Calculated properties

Formula, Symmetry, System, Functional, Result, experimental value
Cs2TaCl6, "I4/mmm, tetragonal", -, MS2, V/N 31.2 Å³/atom, "Cs2TaCl6 (Fm-3m): volume 30.10 Å³/atom (200 K, diffraction)"
CoPtAuCu, "Pmm2, orthorhombic", "(110) surface, 8.9 Å thick film", DFT (PBEsol), density of states within about 0.2 eV of the Fermi energy 0.908 states/eV per atom; maximum local spin moment 1.991 Bohr magnetons, -